PBEsol predicts that VNb3N4 [R-3m] (at 10 GPa) has a density of states within about 0.2 eV of the Fermi level of 0.558 states/eV per atom.
Experimentally, Si0.5Ge0.5 (alloy, amorphous) has an optical gap of 1.45 eV (film, hydrogenated a-Si,Ge:H, about 50 at.% Ge, glow discharge, Tauc plot). GW (G0W0@PBEsol) predicts that trigonal Ge1 Si1 [P3m1] ((0001) plane strained biaxially by +1.5%) has a calculated band gap of 0.8 eV.
PBE gives TiSiC2 [P3m1] (on the lattice of HfSiC2) (remark: doubtful) a mean electronic relative permittivity of 14.14 and a long-wavelength refractive index (mean over directions) of 3.760.
PBE gives rhombohedral tantalum vanadium molybdenum oxide TaV₂MoO₆ [R3] (uniaxial strain ∥ [0001]: +1%) a magnetic moment of 0.3 μB/atom.
PBE predicts that orthorhombic titanium cobalt silicide TiCoSi [Pnma] (uniaxial strain ∥ [010]: -3%) has an energy relative to the unstrained cell of 7.608 meV/atom and a uniaxial stress, positive in tension of -5.705 GPa.
r2SCAN gives rhombohedral C3 Ge2 Pb1 Si4 [R3m] (remark: doubtful: it includes the strain energy of another functional's geometry) a formation energy of 0.1 eV/atom.
LDA gives trigonal Al2 Ga3 In1 N3 Sb3 [P31m] a volume of 19 Å³/atom.
PBEsol gives double perovskite Cs₂NaLuCl₆ (remark: doubtful) a hole mass (harmonic mean over directions) of 1.728 m_e.
In experiments on unstrained CaAl2Si2 (P-3m1), the volume is 21.11 Å³/atom (diffraction). r2SCAN predicts that trigonal calcium aluminum silicide CaAl₂Si₂ [P3̄m1] ((0001) plane strained biaxially by +1%) has a volume of 21 Å³/atom.
r2SCAN predicts that hexagonal C2 Si1 Zr1 [P6₃mc] has a bulk modulus of 164 GPa.
PBE gives cubic potassium gold yttrium chloride K₂AuYCl₆ [Fm3̄m] a calculated smallest direct gap of 2.821 eV.
PBE predicts that a sheet of Ge1 Sb4 Se4 Sn1 Te4 (remark: doubtful: it includes the strain energy of another functional's geometry) has a formation energy of -0.1 eV/atom.
PET-MAD-S 1.6+D3(BJ) (machine-learned potential) gives Ca4ZnO5 [I4/mmm] (-3% uniaxial strain along [001]) a volume of 13 Å³/atom.
Experiment gives unstrained I1 Sb1 Se1 (Pnma) a band gap of 1.7 eV. PBE+D3(BJ) gives orthorhombic I1 Sb1 Se1 [Pnma] ((100) plane strained biaxially by +1.2%) a calculated band gap of 1.3 eV.
PBEsol predicts that monoclinic Bi1 Ge2 Sb3 Te8 [Cm] (uniaxial strain ∥ [010]: +1.5%) has an energy relative to the unstrained cell of 1.050 meV/atom and a uniaxial stress, positive in tension of 0.764 GPa.
PBEsol predicts that cubic tin germanide Sn₃Ge₅ [P4̄3m] has a density of 5.512 g/cm³, a mean distance to the nearest neighbour of 2.553 Å, a lattice constant a of 6.006 Å and a mean distance from the Ge site to its 4 nearest neighbours of 2.583 Å.
PBEsol predicts that monoclinic tantalum niobium oxide TaNbO₅ [Cm] has a volume of 14 Å³/atom.
PBEsol gives tetragonal As1 In2 Sb1 [P4̄m2] a volume of 31 Å³/atom.
PET-MAD-S 1.6 (machine-learned potential) predicts that trigonal C2 Si1 W1 [P3m1] has a bulk modulus of 238 GPa.
When GaP (F-43m) is measured, the highest zone-centre phonon is 367 cm⁻¹ (zinc blende, Raman spectroscopy). PBEsol predicts that the gallium phosphide GaP (remark: without LO-TO splitting) has a highest zone-center phonon of 358 cm-1.
SevenNet-l3i5 (machine-learned potential) gives orthorhombic Ge1 Sc1 Si1 W1 [Pmc2₁] (remark: doubtful: it relaxed to a cell whose proportions differ from the given one's by over 8%) a volume of 16 Å³/atom.
PBEsol gives orthorhombic Ge1 Sc1 Si1 V1 [Pmc2₁] ((100) plane strained biaxially by -2.4%) a longest distance from Sc to its first shell of neighbours of 2.781 Å and a strain normal to the (100) plane of 2.165 %.
Experimentally, unstrained Ga0.5In0.5P (alloy, F-43m) has a band gap of 1.9 eV (298 K, direct, random alloy (disordered Ga/In)). HSE06@PBE gives orthorhombic indium gallium phosphide InGaP₂ [Pmn2₁] (uniaxial strain ∥ [100]: +1%) a calculated band gap of 1.9 eV.
PBEsol predicts that orthorhombic Al4 As3 Sb1 [Pmm2] (in the unit cell of Ga₄As₃Sb) has an electron effective mass of 0.22 m_e.